Calculated properties

formula, space group, system, experimental value, functional, remark, result
trigonal CuP₂SbSe₆, "P3̄1c, trigonal", (112̄0) in-plane biaxial strain of +0.8%, -, GLLB-SC, -, conduction-band effective mass 0.19 mₑ
monoclinic Zr₃Si₃N₈, "C2, monoclinic", -, -, revPBE, doubtful, harmonic average of the effective mass of holes over crystal directions 1.468 mₑ
InGaS₂, -, two-dimensional crystal, -, HSE06, -, calculated band gap Eg 2.74 eV
cubic Bi₂RuAlO₆, "Fm3̄m, cubic", -, -, PBE, doubtful, highest spin magnetic moment among all atomic sites 0.539 μB
hexagonal Ti₇Nb₂, "P6̄m2, hexagonal", -, -, PET-MAD-S 1.6 (machine-learned potential), -, formation energy per atom 0.04 eV/atom
cubic FeCoAgPb, "F4̄3m, cubic", -, -, PBE, -, "mass density 10.67 g/cm³; mean NN distance 2.791 Å; a 6.445 Å; ⟨dNN⟩ (Ag site, 8-fold coordination) 2.791 Å"
rhombohedral BaFe₂HfO₆, "R3, rhombohedral", -, -, SCAN, -, harmonic average of the effective mass of holes over crystal directions 1.898 mₑ; highest spin magnetic moment among all atomic sites 3.968 μB
HfZr, Cmmm, -, -, LDA (VWN), -, calculated band gap Eg 0.00 eV
tetragonal SrCaAl₂O₆, "P4/mmm, tetragonal", -, -, PBEsol, -, N(E) within ~0.2 eV of EF 0.625 states/eV per atom
cristobalite-type germania, "P4₁2₁2, tetragonal", "+1.6% biaxial strain in (110), no Poisson relaxation", "unstrained GeO2 (rutile, P42/mnm): optical gap 5.35 eV (direct-allowed transition)", PBEsol, -, calculated direct band gap 3.380 eV
NaTi3Se6, P-3m1, -, -, PBE+D3(BJ), -, N(E) within ~0.2 eV of EF 0.440 states/eV per atom
gamma-MoC, P-6m2, at 3 GPa, -, PBE, -, ΔV/V -0.848 %
cubic InN (indium nitride), "F4̄3m, cubic", -, "InN (F-43m): highest zone-centre phonon 457 cm⁻¹ (film, Raman scattering)", PBE+D3(BJ)+SOC, without LO-TO splitting, ω_max(Γ) 438 cm⁻¹
SrMnSn2, I4/mmm, -, -, PBE, not the ground state, formation energy per atom -0.18 eV/atom
NbPtSi2, P4/mmm, -, -, LDA, -, N(E) within ~0.4 eV of EF 0.524 states/eV per atom
Pb₃Ge₅S₃Se₅, -, two-dimensional crystal, -, PBE, doubtful, valence band maximum below the vacuum level 5.02 eV